DFT results

Task: estimate the r2SCAN+rVV10 result for C$_{12}$H$_{14}$N$_2$O$_3$ (P$\bar{1}$).
Answer: volume 8.4 Å³/atom

Task: estimate the r²SCAN result for PuFeLiO$_6$ (P4$_2$nm).
Answer: volume 11.4 Å³/atom

Q: What does r2SCAN+rVV10 give for LuRb$_3$Cl$_6$ (R$\bar{3}$)?
A: The volume is 33.3 Å³/atom.

Task: estimate the r²SCAN result for ZnAuSr (P$\bar{6}$m2).
Answer: volume 25.1 Å³/atom

Q: What does r²SCAN give for Sc$_6$C$_2$AsS$_3$ (C2/m)?
A: The volume is 16.6 Å³/atom.

Q: What does r²SCAN give for YHf4Rh5 (P4/mmm)?
A: The volume is 17.9 Å³/atom.

Task: estimate the r2SCAN+rVV10 result for La5Ga2Bi2 (Cmce).
Answer: volume 32.3 Å³/atom

Q: What does r²SCAN give for SrSnGe (P3m1)?
A: The volume is 29.3 Å³/atom.

Task: estimate the r²SCAN result for AmNaFr$_2$F$_6$ (Fm$\bar{3}$m).
Answer: volume 19.9 Å³/atom

Task: estimate the r²SCAN result for Al$_6$Co (Cmcm).
Answer: volume 14.7 Å³/atom

Task: estimate the r²SCAN result for MnCuBaSe$_3$ (P2$_1$/m).
Answer: volume 24.2 Å³/atom

Task: estimate the r²SCAN result for SnScF$_5$ (C2/c).
Answer: volume 16.1 Å³/atom

Q: What does r2SCAN+U give for CrTi$_5$P$_6$O$_{24}$ (P1)?
A: The volume is 12.2 Å³/atom.

Q: What does r2SCAN+U+rVV10 give for RuNiRbCl$_6$ (P312)?
A: The volume is 26.8 Å³/atom.

Task: estimate the r²SCAN result for Cu$_3$RhCa$_2$ (R$\bar{3}$m).
Answer: volume 16.8 Å³/atom

Q: What does r2SCAN+rVV10 give for BeTe (P-3m1)?
A: The volume is 23.6 Å³/atom.

Q: What does r²SCAN give for Mg3AgIn (Pm-3m)?
A: The volume is 21.1 Å³/atom.

Task: estimate the r²SCAN result for Au2GaAl3 (P-4m2).
Answer: volume 18.1 Å³/atom

Task: estimate the r²SCAN result for Cu$_2$LaNaAs$_2$ (P$\bar{3}$m1).
Answer: volume 20.6 Å³/atom

Task: estimate the r²SCAN result for TcOsLi$_4$O$_6$ (C2).
Answer: volume 8.9 Å³/atom

Q: What does r²SCAN give for Sn$_2$GaV$_2$ (Cmce)?
A: The volume is 17.8 Å³/atom.
Measurements on it find a volume of 17.69 Å³/atom (diffraction).

Q: What does r²SCAN give for CuNi$_2$La$_4$ (Cc)?
A: The volume is 25.6 Å³/atom.

Task: estimate the r²SCAN result for Sn$_4$Co (P3$_1$21).
Answer: volume 22.2 Å³/atom

Task: estimate the r²SCAN result for MgSc$_6$Sb$_2$ (P$\bar{6}$2m).
Answer: volume 23.7 Å³/atom

Task: estimate the r²SCAN result for Sr2Mg5In3 (Ibam).
Answer: volume 28.3 Å³/atom

Q: What does r²SCAN give for Pu$_2$CoNaO$_8$ (Cmmm)?
A: The volume is 12.6 Å³/atom.

Task: estimate the r²SCAN result for ZnPd$_2$Ba$_2$ (Immm).
Answer: volume 26.7 Å³/atom

Task: estimate the r2SCAN+rVV10 result for LaK$_2$RbCl$_6$ (R3).
Answer: volume 34.9 Å³/atom

Q: What does r²SCAN give for Al$_3$Zn$_2$Sc$_3$ (Cmcm)?
A: The volume is 18.6 Å³/atom.

Task: estimate the r²SCAN result for Pd6Ga2Sb (P-62m).
Answer: volume 15.8 Å³/atom

Q: What does r²SCAN give for Sn$_3$Pd$_2$Mg$_3$ (Cmcm)?
A: The volume is 21.2 Å³/atom.

Q: What does r2SCAN+rVV10 give for UCeBa$_2$Se$_6$ (P2$_1$/c)?
A: The volume is 31.8 Å³/atom.